Calculated properties

- TiMnCoGa (F-43m): PBEsol V/N 12.1 A^3/atom
- Nb6InGa (Pm-3), +1.2% uniaxial strain along [111]: r2SCAN V/N 18.0 A^3/atom
- rhombohedral As₂Ga₄NP (R3m, no. 160), at 5 GPa: mBEEF V/N 18.3 A^3/atom
- WO3 (P6/mmm): SCAN+rVV10 V/N 10.6 A^3/atom [experiment: WO3 (P21/c): volume = 13.22 Å³/atom (diffraction)]
- AlBrI2 (P-1), at 4 GPa: HSE06+D3 V/N 31.3 A^3/atom
- monoclinic Al₃As₃Ga₃PSb₂ (Cm, no. 8), -1.5% uniaxial strain along [100]: PBEsol V/N 24.0 A^3/atom
- BI3 (P63/m), at 6 GPa: LDA V/N 26.9 A^3/atom [experiment: BI3 (P63/m) at ambient pressure: volume = 38.48 Å³/atom (diffraction)]
- monoclinic BaCuN (C2/c, no. 15): r2SCAN V/N 20.6 A^3/atom [experiment: volume = 20.67 Å³/atom (diffraction)]
- tetragonal GaMn₂Zn (P4/mmm, no. 123): PET-OMat-S (machine-learned potential) V/N 13.5 A^3/atom
- cubic FePd₇ (Fm-3m, no. 225), +0.75% biaxial strain in the (110) plane: PBEsol V/N 14.4 A^3/atom
- monoclinic Pb₂Se₃ (C2/c, no. 15): PBEsol V/N 26.9 A^3/atom
- tetragonal Ag₂Cu₂InSc₂Sn (P-4m2, no. 115): HSE06 V/N 18.0 A^3/atom
- orthorhombic Br₃IK₂Mg (Immm, no. 71), at 1.5 GPa: SevenNet-0 (machine-learned potential) V/N 34.3 A^3/atom
- tetragonal Pd₂PtV₃ (P4/mmm, no. 123): AM05 V/N 13.6 A^3/atom
- orthorhombic CuIr₃Zn₄ (Cmcm, no. 63): PBEsol (remark: doubtful: it relaxed to a cell whose proportions differ from the given one's by over 8%) V/N 13.1 A^3/atom
- Cr4Mg2CAs (P-3m1): HSE06 (remark: doubtful) V/N 16.8 A^3/atom